Calculated properties

LDA run on rhombohedral LAO finished: volume = 11 Å³/atom [measured: volume = 10.85 Å³/atom (diffraction)]
r²SCAN run on Ag2NiAl (space group P3m1), at 2.5 GPa finished: volume = 15 Å³/atom
GGA-PBE run on IrFeP (space group Amm2, No. 38) finished: volume = 13 Å³/atom
MACE-MPA-0 (machine-learned potential) run on GaIn₂ScO₆ (space group R3, No. 146) finished: volume = 12 Å³/atom
GGA-PBEsol run on Sn₂InAu (space group P4mm, No. 99), +1% equibiaxial strain in (001) finished: volume = 23 Å³/atom
r2SCAN+D3(BJ) run on MgSn₅O₆ (space group P4mm, No. 99) finished: volume = 17 Å³/atom
r²SCAN run on PtPdSbI (space group P3m1, No. 156) finished: volume = 23 Å³/atom
WC run on tellurium-I, -0.8% [11-20] uniaxial strain finished: volume = 32 Å³/atom [measured: unstrained Te (P3121): volume = 34.00 Å³/atom (diffraction)]
rev-vdW-DF2 run on Sc2Ge2Se5 (space group P-3m1) finished: volume = 23 Å³/atom
GGA-PBEsol run on AlIn₃O₆ (space group R3, No. 146) finished: volume = 12 Å³/atom
LDA run on AlBP₂ (space group P-3m1, No. 164) finished: volume = 13 Å³/atom
GGA-PBE run on alpha-lithium aluminum oxide (space group R-3m, No. 166), -2.4% equibiaxial strain in (0001) finished: volume = 8 Å³/atom [measured: unstrained LiAlO2 (P41212): volume = 10.43 Å³/atom (345 K, diffraction)]
GGA-PBEsol run on SnSi₄C₅ (space group P3m1, No. 156), +1.5% [11-20] uniaxial strain finished: volume = 12 Å³/atom
PET-OMat-S (machine-learned potential) run on AgIn (space group P4/mmm) finished: volume = 21 Å³/atom
GFN1-xTB (tight binding) run on Pt (platinum) finished: volume = 17 Å³/atom [measured: volume = 15.08 Å³/atom (diffraction)]
PET-OMat-S (machine-learned potential) run on TiSnBa₂O₆ (space group P4/mmm, No. 123) finished: volume = 14 Å³/atom
SevenNet-0 (machine-learned potential) run on Na₃Cl₂Br (space group P-6m2, No. 187), +3% equibiaxial strain in (0001) finished: volume = 26 Å³/atom
optB88-vdW run on Ga₂ZnPt (space group P-3m1, No. 164) finished: volume = 18 Å³/atom
optB88-vdW run on Ni₃Pd₂PtSi₃ (space group Pm, No. 6), -2% equibiaxial strain in (001) finished: volume = 13 Å³/atom
LDA run on open-framework silicon (Si24) finished: volume = 21 Å³/atom [measured: Si (Fd-3m): volume = 20.02 Å³/atom (298 K, diffraction)]
GGA-PBE run on fcc titanium, +1.5% equibiaxial strain in (110) finished: volume = 18 Å³/atom [measured: unstrained Ti (P63/mmc): volume = 17.66 Å³/atom (diffraction)]
BLYP run on Zn₄MgS₅ (space group R3m, No. 160) finished: volume = 22 Å³/atom
PET-OMat-S (machine-learned potential) run on Ba₂TiO₄ (barium orthotitanate) (space group I4/mmm, No. 139) finished: volume = 16 Å³/atom [measured: Ba2TiO4 (P21/c): volume = 17.65 Å³/atom (diffraction)]
PET-OMAD-S (machine-learned potential) run on Na₄AsI (space group I4/mmm, No. 139) finished: volume = 31 Å³/atom
GGA-PBE run on Sn₂CuAu (space group P-3m1, No. 164), +0.75% [1-100] uniaxial strain finished: volume = 21 Å³/atom
SCAN run on O3-sodium cobalt oxide, at 20 GPa finished: volume = 8 Å³/atom
GGA-PBE run on SbPbO2 (space group P63/mmc) finished: volume = 20 Å³/atom
PET-OMAD-S (machine-learned potential) run on Ir₂RuSc₃P₃ (space group Amm2, No. 38), +2% equibiaxial strain in (010) finished: volume = 15 Å³/atom
PET-MAD-S 1.6 (machine-learned potential) run on Nb₃Ta₂N₅ (space group R-3m, No. 166) finished: volume = 11 Å³/atom
PET-OMat-S (machine-learned potential) run on Cs2SnI6 (space group Fm-3m), +2% uniaxial strain along [111] finished: volume = 49 Å³/atom [measured: unstrained Cs2SnI6 (Fm-3m): volume = 43.67 Å³/atom (293 K, diffraction)]
GGA-PBEsol run on 6H-silicon carbide (space group P6₃mc, No. 186), +1.2% equibiaxial strain in (11-20) finished: volume = 11 Å³/atom [measured: unstrained SiC (6-layer polytype, P63mc): volume = 10.36 Å³/atom (diffraction)]
PET-OMat-S (machine-learned potential) run on MoNbO₅ (space group Amm2, No. 38) finished: volume = 14 Å³/atom